AgMnF3 (Pm-3m)
functional: PBEsol
remark: not the ground state
theoretical density: 5.408 g/cm3
average distance from each atom to its closest neighbor: 2.204 Å
lattice parameter a: 4.071 Å
avg. NN distance at the Ag site (12 neighbors): 2.879 Å
measured: a = 4.03 Å (cubic perovskite)

BiTeBr (Pnma)
functional: r²SCAN+D3(BJ)
theoretical density: 6.841 g/cm3
average distance from each atom to its closest neighbor: 3.005 Å
lattice parameter a: 7.554 Å
unit-cell edge length b: 4.217 Å
unit-cell edge length c: 12.69 Å
avg. NN distance at the Te site (3 neighbors): 3.001 Å
measured: BiTeBr (P3m1): density 6.65 g/cm³ (experimental density)

W₃TaS₇Se (P3m1)
functional: rev-vdW-DF2
theoretical density: 7.697 g/cm3
average distance from each atom to its closest neighbor: 2.442 Å
lattice parameter a: 3.224 Å
unit-cell edge length c: 24.83 Å
avg. NN distance at the Ta site (6 neighbors): 2.455 Å

TiSi₂O₆ (C222)
functional: PBEsol
theoretical density: 2.353 g/cm3
average distance from each atom to its closest neighbor: 1.641 Å
lattice parameter a: 5.150 Å
unit-cell edge length b: 9.424 Å
unit-cell edge length c: 5.818 Å
avg. NN distance at the Ti site (4 neighbors): 1.799 Å

Sb₂GaP₂As (P3m1)
functional: PBEsol
theoretical density: 4.564 g/cm3
average distance from each atom to its closest neighbor: 2.507 Å
lattice parameter a: 3.827 Å
unit-cell edge length c: 12.91 Å
avg. NN distance at the Sb site (4 neighbors): 2.843 Å

Mo2W2Se7Te (P3m1)
functional: PBE+D3(BJ)
theoretical density: 8.443 g/cm3
average distance from each atom to its closest neighbor: 2.550 Å
lattice parameter a: 3.307 Å
unit-cell edge length c: 25.75 Å
avg. NN distance at the Mo site (6 neighbors): 2.534 Å

D022 Pd₃V (I4/mmm)
functional: PBEsol
remark: not the ground state
theoretical density: 10.97 g/cm3
average distance from each atom to its closest neighbor: 2.697 Å
lattice parameter a: 3.814 Å
unit-cell edge length c: 7.704 Å
avg. NN distance at the V site (12 neighbors): 2.706 Å
measured: a = 3.847, c = 7.753 Å (diffraction)

ordered Mo₀.₅W₀.₅S₃ (P4mm)
functional: PBE
theoretical density: 2.944 g/cm3
average distance from each atom to its closest neighbor: 2.221 Å
lattice parameter a: 6.355 Å
S-site bond distance averaged over the first neighbor shell: 2.285 Å

ordered SnSe₁.₅Te₀.₅ (P3m1)
functional: r²SCAN+D3(BJ)
theoretical density: 6.191 g/cm3
average distance from each atom to its closest neighbor: 2.828 Å
lattice parameter a: 3.886 Å
unit-cell edge length c: 12.35 Å
avg. NN distance at the Sn site (6 neighbors): 2.923 Å

CsAgP2S6 (Imm2)
functional: PBEsol
theoretical density: 2.870 g/cm3
average distance from each atom to its closest neighbor: 2.236 Å
lattice parameter a: 7.368 Å
unit-cell edge length b: 9.113 Å
unit-cell edge length c: 8.530 Å
avg. NN distance at the Ag site (4 neighbors): 2.641 Å

InGaN2 (P3m1)
functional: PBEsol
theoretical density: 6.586 g/cm3
average distance from each atom to its closest neighbor: 1.993 Å
lattice parameter a: 3.354 Å
unit-cell edge length c: 5.501 Å
avg. NN distance at the N site (4 neighbors): 2.059 Å

AlScTe₂H₂ (Pmm2)
functional: PBEsol
theoretical density: 5.413 g/cm3
average distance from each atom to its closest neighbor: 2.227 Å
lattice parameter a: 3.408 Å
unit-cell edge length b: 3.934 Å
unit-cell edge length c: 7.533 Å
avg. NN distance at the Al site (2 neighbors): 1.821 Å